DFT results

When Ba2NbO6Ti in P4/mmm is calculated with PBE, the lattice constant a is 4.076 Å, the lattice constant c is 8.145 Å, the density is 6.275 g/cm³, the mean distance to the nearest neighbour is 2.194 Å, the shortest distance from Nb to its first shell of neighbours is 2.034 Å and the longest distance from Nb to its first shell of neighbours is 2.038 Å.

Measurements on InNSc3 (Pm-3m) find a = 4.45 Å (powder). When inverse perovskite InNSc3 is calculated with PBE, the lattice constant a is 4.471 Å, the density is 4.901 g/cm³, the mean distance to the nearest neighbour is 2.420 Å, the shortest distance from Sc to its first shell of neighbours is 2.235 Å and the longest distance from Sc to its first shell of neighbours is 2.235 Å.

We ran PBE on AlCo4Si4 in P4/mmm and found that its lattice constant a is 8.897 Å and its lattice constant c is 2.670 Å.

We ran PBEsol on NbO6Sr2Ti in P4/mmm ((110) in-plane biaxial strain of -3%) and found that its lattice constant a is 3.951 Å, its lattice constant c is 7.678 Å, its density is 5.715 g/cm³, its mean distance to the nearest neighbour is 2.090 Å, its shortest distance from O to its first shell of neighbours is 1.899 Å and its longest distance from O to its first shell of neighbours is 1.976 Å.

When In3N7Sc4 in Cm is calculated with PBEsol, the lattice constant a is 10.19 Å, the lattice constant b is 4.557 Å, the lattice constant c is 7.195 Å, the density is 6.250 g/cm³, the mean distance to the nearest neighbour is 2.233 Å and the β of the conventional cell is 97.97 °.

Experimentally, B2Co3Zr (P6/mmm) has a = 4.863, c = 3.043 Å (diffraction). We ran PBE on B2Co3Zr in P6/mmm and found that its lattice constant a is 4.866 Å, its lattice constant c is 3.034 Å, its density is 7.730 g/cm³ and its mean distance to the nearest neighbour is 2.191 Å.

When BiCoO2S in Pmm2 is calculated with rev-vdW-DF2, the lattice constant a is 3.577 Å, the lattice constant b is 4.246 Å, the lattice constant c is 4.906 Å, the density is 7.398 g/cm³ and the mean distance to the nearest neighbour is 2.053 Å.

Experimentally, CsCu2Cl3 (Cmcm) has a = 9.498, b = 11.887, c = 5.594 Å (diffraction, on the paper's own axes). We ran r²SCAN on CsCu2Cl3 in Cmcm (+1.5% biaxial strain in the (001) plane) and found that its lattice constant a is 9.958 Å, its lattice constant b is 12.40 Å, its lattice constant c is 5.199 Å, its density is 3.792 g/cm³, its mean distance to the nearest neighbour is 2.514 Å and its shortest distance from Cs to its first shell of neighbours is 3.522 Å.